Ga2Al3PBi4 (R3m)
functional: TASK
calculated band gap Eg: 0.00 eV

fluorite-type strontium dichloride (Fm-3m)
functional: HSE06
calculated band gap Eg: 6.61 eV
measured: band gap = 7.5 eV (Cl K and L2)